First-principles data

| compound | symmetry | theory | remark | result | lab value |
|---|---|---|---|---|---|
| UNiGa3 | I4mm | r2SCAN meta-GGA | - | largest atom-resolved magnetic moment 2.40 μB; saturation magnetization 0.00 T; magnitude of the spin polarization at the Fermi level 0.0 %; energy gain of the FM state over the most stable alternative spin configuration -39 meV per magnetic atom | - |
| perovskite O3RuY | - | r2SCAN+rVV10 | - | largest atom-resolved magnetic moment 0.58 μB; saturation magnetization 0.00 T; energy gain of the FM state over the most stable alternative spin configuration -9 meV per magnetic atom | ordered moment = 0.33 μB (for Ru, 1.7 K, neutron powder diffraction) |
| Fe9Co4Si3 | Fm-3m | r2SCAN meta-GGA | - | largest atom-resolved magnetic moment 2.94 μB; saturation magnetization 1.80 T; magnitude of the spin polarization at the Fermi level 19 %; energy gain of the FM state over the most stable alternative spin configuration 34 meV per magnetic atom | - |
| Ba3CoFe2O9 | P63mc | r2SCAN meta-GGA | - | largest atom-resolved magnetic moment 3.60 μB; saturation magnetization 0.00 T; energy gain of the FM state over the most stable alternative spin configuration -7 meV per magnetic atom | - |
| CoGeO3 | Fdd2 | r2SCAN+U | the magnetic order is undecided | largest atom-resolved magnetic moment 2.61 μB; saturation magnetization 0.66 T; energy gain of the FM state over the most stable alternative spin configuration 0.0 meV per magnetic atom | CoGeO3 (C2/c): ordered moment = 2.86 μB (single crystal, for Co, 3 K, single-crystal neutron diffraction) |
| NaMnSe2 | P3m1 | r2SCAN meta-GGA | - | largest atom-resolved magnetic moment 3.99 μB; saturation magnetization 0.47 T; magnitude of the spin polarization at the Fermi level 100 %; energy gain of the FM state over the most stable alternative spin configuration 6 meV per magnetic atom | - |
| CoF6Mo | R-3 | r2SCAN+U | the magnetic order is undecided | largest atom-resolved magnetic moment 2.65 μB; saturation magnetization 0.11 T | - |
| Al4Co8Fe3Hf | Pm-3m | r2SCAN meta-GGA | - | largest atom-resolved magnetic moment 2.97 μB; saturation magnetization 0.98 T; magnitude of the spin polarization at the Fermi level 100 %; energy gain of the FM state over the most stable alternative spin configuration 135 meV per magnetic atom | - |